With PET-OMat-S+D3(BJ) (machine-learned potential), we obtain for ordered Ge₀.₅Sn₀.₅As [R3m] a mean atomic volume of 29.5 Å³/atom.

Experimentally, BaCoO3 (P-6m2) has a volume of 13.11 Å³/atom (diffraction). With PET-OMat-S (machine-learned potential), we obtain for 2H-barium cobaltate [P6₃/mmc] a mean atomic volume of 13.6 Å³/atom.

Experiment gives CsO2 (I4/mmm) at ambient pressure a volume of 24.55 Å³/atom (diffraction). With revPBE, we obtain for tetragonal caesium superoxide [I4/mmm] (at 2 GPa) a mean atomic volume of 23.7 Å³/atom.

Calculations on GaAlNP [P3m1] with DFT (PBE) yield a mean atomic volume of 15.5 Å³/atom.